{"formula": "cadmium diarsenide (CdAs₂)", "sg": "I4₁22", "case": "-1.6% (001) biaxial strain", "xc": "RPBE", "volume [Å³ per atom]": 26.9}
{"formula": "LaHg", "sg": "R-3m", "xc": "PET-MAD-S 1.6 (machine-learned potential)", "volume [Å³ per atom]": 29.7, "observed": "LaHg (Pm-3m): volume = 28.25 Å³/atom (diffraction)"}
{"formula": "lithium niobite (LiNbO₂)", "case": "external pressure of 4 GPa", "xc": "PET-MAD-S 1.6 (machine-learned potential)", "volume [Å³ per atom]": 9.3, "observed": "LiNbO2 (P63/mmc) at ambient pressure: volume = 9.66 Å³/atom (diffraction)"}
{"formula": "alpha-Ti", "sg": "P63/mmc", "xc": "PBEsol", "volume [Å³ per atom]": 16.6, "observed": "volume = 17.64 Å³/atom (diffraction)"}
{"formula": "YScGaN3", "sg": "P3m1", "case": "-2.25% biaxial strain in the (0001) plane", "xc": "PET-MAD-S 1.6 (machine-learned potential)", "volume [Å³ per atom]": 11.3}
{"formula": "AlCu", "sg": "R-3m", "xc": "EAM (force field)", "remark": "doubtful: it relaxed to a cell whose proportions differ from the given one's by over 8%", "volume [Å³ per atom]": 14.4, "observed": "AlCu (C2/m): volume = 14.03 Å³/atom (diffraction)"}
{"formula": "Zn4SeTe3", "sg": "P-4m2", "xc": "PBEsol", "volume [Å³ per atom]": 26.5}
{"formula": "α-tantalum", "xc": "PBE", "volume [Å³ per atom]": 18.3, "observed": "volume = 18.06 Å³/atom (diffraction)"}
{"formula": "GaAlN2", "sg": "P3m1", "case": "+2.4% biaxial strain in the (0001) plane", "xc": "RPBE", "volume [Å³ per atom]": 11.8}
{"formula": "argutite (germanium dioxide)", "case": "external pressure of 6 GPa", "xc": "PBEsol", "volume [Å³ per atom]": 9.2, "observed": "GeO2 (P42/mnm) at ambient pressure: volume = 9.26 Å³/atom (diffraction)"}
{"formula": "NaAsCO", "sg": "R3m", "xc": "r2SCAN", "volume [Å³ per atom]": 29.5}
{"formula": "CsCl-type cesium iodide", "xc": "PBE", "volume [Å³ per atom]": 47.6, "observed": "volume = 47.62 Å³/atom (diffraction)"}
{"formula": "D022 TaNi3", "sg": "I4/mmm", "xc": "PBE", "volume [Å³ per atom]": 12.4, "observed": "volume = 12.26 Å³/atom (diffraction)"}
{"formula": "rock-salt LiBr", "sg": "Fm-3m", "case": "at 15 GPa", "xc": "PBE", "volume [Å³ per atom]": 15.5, "observed": "LiBr (Fm-3m) at ambient pressure: volume = 20.81 Å³/atom (diffraction)"}
{"formula": "L12 TaIr3", "sg": "Pm-3m", "xc": "LDA", "volume [Å³ per atom]": 14.3, "observed": "volume = 14.70 Å³/atom (diffraction)"}
{"formula": "half-Heusler ZrCoBi", "xc": "r2SCAN", "volume [Å³ per atom]": 19.7}